At the GGA-PBEsol level, Bi incorporated on the Ge sublattice in orthorhombic ordered Si₀.₅Ge₀.₅ in Imm2, orthorhombic (1 in every 16 substituted) shows an a-axis lattice constant of 3.945 angstrom, a b-axis lattice constant of 6.854 angstrom, a unit-cell parameter c of 6.860 angstrom, an average distance from the impurity site to the 4 nearest atoms of 2.686 angstrom and a per-atom volume change ΔV/V0 of 2.243 %.

At the GGA-PBE level, Cu substituting for Cd (next to 4 S) in HgCd2S2Se in P3m1 (1 in 8) shows an a-axis lattice constant of 4.219 angstrom, a unit-cell parameter c of 10.39 angstrom, an average distance from the impurity site to the 4 nearest atoms of 2.360 angstrom and a per-atom volume change ΔV/V0 of -3.395 %.

According to PBE+D3(BJ), monoclinic Se₄SnTi in P2/m, monoclinic has an a-axis lattice constant of 5.824 angstrom, a b-axis lattice constant of 3.637 angstrom, a unit-cell parameter c of 6.592 angstrom, a calculated density of 5.737 g/cc, a mean nearest-neighbour distance of 2.596 angstrom and an angle β between the conventional lattice vectors a and c of 90.31 °.

In the lab, YCl3 (C2/m) shows a = 6.92, b = 11.94, c = 6.44 Å (diffraction, on the paper's own axes) and a density of 2.67 g/cm³. At the r²SCAN+D3(BJ) level, YCl3 in C2/m shows an a-axis lattice constant of 6.853 angstrom, a b-axis lattice constant of 11.82 angstrom, a unit-cell parameter c of 6.335 angstrom, a calculated density of 2.707 g/cc, a mean nearest-neighbour distance of 2.640 angstrom and an angle β between the conventional lattice vectors a and c of 111.0 °.

At the PBE+D3(BJ) level, Cr incorporated on the Nb sublattice in hexagonal NbS₄W in P6̄m2, hexagonal (1 in every 4 substituted) shows an a-axis lattice constant of 3.197 angstrom, a unit-cell parameter c of 11.95 angstrom, an average distance from the impurity site to the 6 nearest atoms of 2.344 angstrom and a per-atom volume change ΔV/V0 of -1.922 %.

At the GGA-PBEsol level, trigonal AuCuSn₂ in P3m1, trigonal shows an a-axis lattice constant of 4.227 angstrom and a unit-cell parameter c of 15.78 angstrom.

When Ba2N (R-3m) is measured, a = 4.029, c = 22.425 Å (293 K). According to r2SCAN meta-GGA, rhombohedral dibarium nitride in R3̄m, rhombohedral has an a-axis lattice constant of 4.008 angstrom, a unit-cell parameter c of 22.93 angstrom, a calculated density of 4.509 g/cc, a mean nearest-neighbour distance of 2.752 angstrom and a shortest interatomic distance d_min of 2.752 angstrom.

Experiment gives GaSe (P63/mmc) a = 3.755 Å (β (GaS type), β assignment uncertain) and a density of 5.03 g/cm³ (hexagonal). According to PBE+D3(BJ), 2H beta-gallium monoselenide has an a-axis lattice constant of 3.771 angstrom, a unit-cell parameter c of 15.94 angstrom, a calculated density of 5.032 g/cc, a mean nearest-neighbour distance of 2.460 angstrom and an average interlayer spacing of 7.970 angstrom.

At the PBE+D3(BJ) level, Zn incorporated on the Ga sublattice in trigonal GaIn₃S₂Se₂ in P3m1, trigonal (-3% (0001) epitaxial strain, dopant fraction 1/4) shows an a-axis lattice constant of 3.770 angstrom, a unit-cell parameter c of 16.31 angstrom, an average distance from the impurity site to the 4 nearest atoms of 2.477 angstrom and a per-atom volume change ΔV/V0 of -1.742 %.

At the PBE+D3(BJ) level, trigonal ordered GaSe₀.₇₅S₀.₂₅ in P3m1, trigonal shows an a-axis lattice constant of 3.726 angstrom and a unit-cell parameter c of 15.68 angstrom.

At the GGA-PBEsol level, CsBrF in I4/mmm shows an a-axis lattice constant of 4.283 angstrom, a unit-cell parameter c of 19.61 angstrom, a calculated density of 4.280 g/cc, a mean nearest-neighbour distance of 2.573 angstrom and a shortest interatomic distance d_min of 2.407 angstrom.

According to GGA-PBE, a slab cut parallel to the (112̄0) plane of CaMg (parent-cubic {110} orientation, with a thickness of about 7 Å) has an a-axis lattice constant of 5.938 angstrom, a b-axis lattice constant of 6.415 angstrom, a mean nearest-neighbour distance of 3.313 angstrom and a thickness d from the bottommost to the topmost atom of 5.801 angstrom.

Experiment gives CaCN2 (R-3m) a = 3.68, c = 14.88 Å (F5_1 type). According to GGA-PBE, rhombohedral calcium carbodiimide in R3̄m, rhombohedral has an a-axis lattice constant of 3.722 angstrom and a unit-cell parameter c of 14.87 angstrom.

According to PBE+D3(BJ), Si incorporated on the As sublattice in tetragonal AlAsS₂Se₂ in P4̄, tetragonal (1 in every 4 substituted) has an a-axis lattice constant of 6.047 angstrom, a unit-cell parameter c of 8.296 angstrom, an average distance from the impurity site to the 4 nearest atoms of 2.226 angstrom and a per-atom volume change ΔV/V0 of -2.808 %.

At the GGA-PBEsol level, hexagonal CSWZr in P6̄m2, hexagonal shows an a-axis lattice constant of 3.299 angstrom and a unit-cell parameter c of 11.65 angstrom.

According to GGA-PBE, a slab cut parallel to the (001) plane of Si₆Ta₂W (approximately 13 Å in thickness, {0001}-oriented with respect to the parent hexagonal axes) has an a-axis lattice constant of 4.738 angstrom, a b-axis lattice constant of 8.293 angstrom, a mean nearest-neighbour distance of 2.549 angstrom and a thickness d from the bottommost to the topmost atom of 11.10 angstrom.

When HgS (red, hexagonal, P3121) is measured, the density is 8.17 g/cm³ (298 K). According to GGA-PBEsol, wurtzite mercury(II) sulfide in P6₃mc, hexagonal has an a-axis lattice constant of 4.167 angstrom, a unit-cell parameter c of 6.795 angstrom, a calculated density of 7.564 g/cc, a mean nearest-neighbour distance of 2.547 angstrom and a shortest interatomic distance d_min of 2.547 angstrom.

According to GGA-PBEsol, Ge incorporated on the Ga sublattice (site 5 of 6) in monoclinic AsGa₆P₅ in Pm, monoclinic (8.33% Ge substitution) has an a-axis lattice constant of 6.739 angstrom, a b-axis lattice constant of 3.876 angstrom, a unit-cell parameter c of 9.471 angstrom, an average distance from the impurity site to the 4 nearest atoms of 2.394 angstrom and a per-atom volume change ΔV/V0 of 0.562 %.

Experimentally, Ba2YTaO6 (Fm-3m) has a = 8.435 Å (diffraction). According to GGA-PBE, cubic barium yttrium tantalate has an a-axis lattice constant of 8.527 angstrom.

According to GGA-PBEsol, hexagonal HfMoN₂ in P6̄m2, hexagonal has an a-axis lattice constant of 2.928 angstrom, a unit-cell parameter c of 5.766 angstrom, a calculated density of 11.73 g/cc, a mean nearest-neighbour distance of 2.189 angstrom and a shortest interatomic distance d_min of 2.156 angstrom.

According to GGA-PBE, AuAg2 in P-3m1 has an a-axis lattice constant of 2.938 angstrom, a unit-cell parameter c of 7.160 angstrom, a calculated density of 12.81 g/cc, a mean nearest-neighbour distance of 2.918 angstrom and a shortest interatomic distance d_min of 2.908 angstrom.

At the GGA-PBEsol level, tetragonal GaMgN in P4/nmm, tetragonal shows an a-axis lattice constant of 3.167 angstrom, a unit-cell parameter c of 7.451 angstrom, a calculated density of 4.801 g/cc, a mean nearest-neighbour distance of 1.952 angstrom and a shortest interatomic distance d_min of 1.857 angstrom.

According to GGA-PBE, Ti incorporated on the Al sublattice in orthorhombic AlAsGaSb in Pmm2, orthorhombic (-3% equibiaxial strain parallel to (001), a {001} plane of the underlying tetragonal lattice, Ti doping level 25%) has an a-axis lattice constant of 4.103 angstrom, a b-axis lattice constant of 4.110 angstrom, a unit-cell parameter c of 6.210 angstrom, an average distance from the impurity site to the 4 nearest atoms of 2.590 angstrom and a per-atom volume change ΔV/V0 of 1.155 %.

At the GGA-PBEsol level, In substituting for Al (site 3 of 5) in NiCuAl5 in R3m (1 in 20) shows an a-axis lattice constant of 2.801 angstrom, a unit-cell parameter c of 44.80 angstrom, an average distance from the impurity site to the 12 nearest atoms of 2.874 angstrom and a per-atom volume change ΔV/V0 of 2.188 %.

According to GGA-PBE, Bi incorporated on the Se sublattice in rhombohedral ordered SnSe₀.₅Te₀.₅ in R3̄m, rhombohedral (1 in every 7 substituted) has an a-axis lattice constant of 4.417 angstrom, a unit-cell parameter c of 21.81 angstrom, an average distance from the impurity site to the 6 nearest atoms of 3.120 angstrom and a per-atom volume change ΔV/V0 of 1.664 %.

According to GGA-PBEsol, orthorhombic AlIn₂N₅Sc₂ in Imm2, orthorhombic has an a-axis lattice constant of 3.150 angstrom, a b-axis lattice constant of 4.535 angstrom, a unit-cell parameter c of 15.75 angstrom, a calculated density of 6.148 g/cc, a mean nearest-neighbour distance of 2.183 angstrom and a shortest interatomic distance d_min of 2.073 angstrom.

In the lab, ZrGe2 (Cmcm) shows a = 3.789, b = 14.975, c = 3.761 Å (diffraction, on the paper's own axes). At the GGA-PBEsol level, orthorhombic zirconium digermanide in Cmcm, orthorhombic shows an a-axis lattice constant of 3.792 angstrom, a b-axis lattice constant of 14.88 angstrom, a unit-cell parameter c of 3.771 angstrom, a calculated density of 7.385 g/cc, a mean nearest-neighbour distance of 2.675 angstrom and a shortest interatomic distance d_min of 2.597 angstrom.

According to GGA-PBE, Ta substituting for V in V in Im-3m (1 in 32) has an a-axis lattice constant of 3.008 angstrom, an average distance from the impurity site to the 8 nearest atoms of 2.670 angstrom and a per-atom volume change ΔV/V0 of 1.178 %.

According to GGA-PBEsol, hexagonal Al₃Hf₃Nb₂ in P6₃/mcm, hexagonal has an a-axis lattice constant of 8.020 angstrom and a unit-cell parameter c of 5.278 angstrom.

At the GGA-PBE level, rhombohedral CIn₂O in R3m, rhombohedral shows an a-axis lattice constant of 3.678 angstrom and a unit-cell parameter c of 17.54 angstrom.

At the r²SCAN+D3(BJ) level, trigonal Hf₂Se₈TiZr in P3̄m1, trigonal shows an a-axis lattice constant of 3.711 angstrom and a unit-cell parameter c of 24.55 angstrom.

At the GGA-PBE level, a sheet of SnSSe shows an a-axis lattice constant of 3.785 angstrom, a mean nearest-neighbour distance of 2.657 angstrom, a thickness d from the bottommost to the topmost atom of 3.073 angstrom and a mean Sn–neighbor distance (6 nearest neighbors) of 2.672 angstrom.